Simulation summary

crystal	symmetry	system	method	remark	result	experimental value
AuGa	Pnma	(110) surface, 7.8 Å film	SG4	doubtful: it includes the strain energy of another functional's geometry	surface energy 0.97 J/m²	-
Ni2TeSe3	R-3m	-	r2SCAN+D3(BJ)	-	formation energy -0.28 eV per atom	-
Zn₄Ni₂Y	I4/mmm	-	PET-OMat-S (machine-learned potential)	-	elastic constant C44 40.30 GPa; Poisson's ratio (Hill average) 0.307; longitudinal speed of sound in a polycrystal 4.698 km/s; transverse speed of sound in a polycrystal 2.481 km/s; elastic Debye temperature 335.4 K	-
Mg12PtIn3	P4/mmm	Hg substituting for In (site 2 of 2), 1 in 6	optB86b-vdW	doubtful: it includes the strain energy of another functional's geometry	substitution energy -0.29 eV	-
Ga₃NP₂(010) slab	Imm2	5.5 Å thick film	PET-OMAD-S (machine-learned potential)	-	surface energy 0.99 J/m²	-
Ni2Cu4Al9	P-3m1	Ag substituting for Ni, 1 in 6	PET-OMat-S (machine-learned potential)	-	substitution energy 2.00 eV	-
SnCo₂Zr₂(110) slab	Cmmm	11.2 Å thick film	HSE06	-	calculated band gap 0.00 eV	-
ruthenium dioxide	Pa3̄	Ru-site Cu, on 1 of 8 sublattice sites	PET-MAD-S 1.6 (machine-learned potential)	-	substitution energy 1.99 eV	-
Hg₂Cd₃S₅	Imm2	-	PBEsol	-	volume 25.1 Å³ per atom	-
211 MAX phase vanadium aluminum carbide	-	-	PBEsol	-	lattice constant a 2.879 Å; lattice constant c 13.03 Å	a = 2.91, c = 13.14 Å (powder, XRD)
PtRhMnMg	-	(110)-cut slab, t ≈ 9 Å, outermost Mg atoms replaced with Li	PBEsol	-	work function 4.31 eV	-
ZrGd₂O₅	Cmcm	-	HSEsol	-	largest spin moment on one atom 6.909 μB	-
Zn₂Ag₃F₈(010) slab	C2/m	9.6 Å thick film	WC	-	density of states within about 0.2 eV of the Fermi level 0.365 states/eV per atom	-
Zn₃TiZr₂	-	(101)-cut slab, ~12 Å slab cut parallel to the {310} planes of the cubic parent structure	r2SCAN	doubtful: the cells may be in different spin or electronic states, so their differences needn't come from the stated change	density of states within about 0.2 eV of the Fermi level 0.856 states/eV per atom	-
Cr₆W₇(101̄1) slab	R3̄m	4.1 Å thick film	HISS	-	density of states within about 0.2 eV of the Fermi level 0.366 states/eV per atom; spin polarisation near the Fermi level 41.79 %; largest spin moment on one atom 3.740 μB	-
Sn4S5Te3	Pm	-	LDA	-	density of states within about 0.4 eV of the Fermi level 0.202 states/eV per atom	-
In₄CuAg₃Te₈	P4̄	Te-site As (next to 1 Ag, 1 Cu and 2 In), on 1 of 16 sublattice sites	HSE06	-	substitution energy 1.39 eV	-
VMo2CrN4	P-6m2	Nb substituting for Mo, 1 in 8	PET-MAD-S 1.6 (machine-learned potential)	-	substitution energy -1.21 eV	-
Al₄InP₅	I4̄m2	neutral antisite Al on the In sublattice, 50-atom supercell, referenced to the pure elements	HSE06	doubtful: it includes the strain energy of another functional's geometry	formation energy -0.89 eV	-
Rh₂TiSi(100) slab	I4/mmm	3.9 Å thick film	PBEsol	-	density of states within about 0.2 eV of the Fermi level 0.951 states/eV per atom	-
SnCrO₂	R3̄m	O-site N, on 1 of 14 sublattice sites	r2SCAN+rVV10	-	density of states within about 0.4 eV of the Fermi level 0.113 states/eV per atom; spin polarisation near the Fermi level 16.56 %; largest spin moment on one atom 2.617 μB	-
Zn₂ZrY(110) slab	Fm3̄m	7.2 Å thick film	r2SCAN	-	work function 3.75 eV	-
Ag₂Gd	I4/mmm	Gd-site La, on 1 of 9 sublattice sites	PBEsol	-	density of states within about 0.4 eV of the Fermi level 1.136 states/eV per atom; spin polarisation near the Fermi level -58.83 %; net spin moment of the cell 56.94 μB; largest spin moment on one atom 7.019 μB	-
Ru₃V₂	I4/mmm	neutral missing vanadium atom, vanadium-rich, 25 atoms/cell	MS0	doubtful: it includes the strain energy of another functional's geometry	formation energy 2.52 eV	-